DFT results

We ran DFT (r2SCAN) on B2TaNbO8 in I-4m2 and found that its formation enthalpy is -2.85 eV/atom. When the (110) surface of FeAl in Pm-3m (4.0 Å film) is calculated with PET-OMat-S (machine-learned potential), the specific surface energy is 1.66 J/m2. When Ta in Im-3m is calculated with DFT-PBEsol, the atomic volume is 17.7 A^3/atom. When it is measured, the volume is 18.06 Å³/atom (diffraction). When the (001) surface of CsI3 in Pnma (10.5 Å film) is calculated with DFT (r2SCAN), the ionisation energy is 6.17 eV. We ran DFT-PBE on As substituting for S (site 2 of 3) in 6H-ZnS in P63mc (1 in 18) and found that its substitutional energy is 2.49 eV. When CsZrBr3 (cesium zirconium bromide) in P63/mmc is calculated with WC, the DOS within ~0.2 eV of EF is 0.515 states/eV per atom. We ran DFT-PBEsol on a (11-20) slab of LiCaAlF6 (lithium calcium aluminum fluoride) in P312 (10.0 Å thick) and found that its average nearest-neighbour interatomic distance is 1.837 Å, its film thickness (nucleus to nucleus) is 9.575 Å and its shortest interatomic distance is 1.720 Å. When Al2Cd2InScO8 in Pm is calculated with MACE-MPA-0 (machine-learned potential), the compression modulus is 146 GPa. We ran DFT-PBEsol on monoclinic In2Ge2O7 and found that its shortest interatomic distance is 1.733 Å. We ran DFT-PBE on a (100) slab of LiAuO (lithium gold oxide) in I4/mmm (9.2 Å thick) and found that its specific surface energy is 1.60 J/m2. When a neutral N vacancy defect (v_N) in Li2ZrN2 (lithium zirconium nitride) in P-3m1 (cell size N_atoms = 45) is calculated with DFT-PBE, the mean radial shift ⟨Δr⟩ of the defect's first neighbours (negative if inward) is 0.097 Å and the largest host-atom relaxation distance is 0.125 Å. When Bi substituting for Ge (site 2 of 4) in SnSi3Ge4 in P3m1 (1 in 16) is calculated with DFT-PBE (remark: doubtful: it includes the strain energy of another functional's geometry), the substitutional energy is 1.15 eV.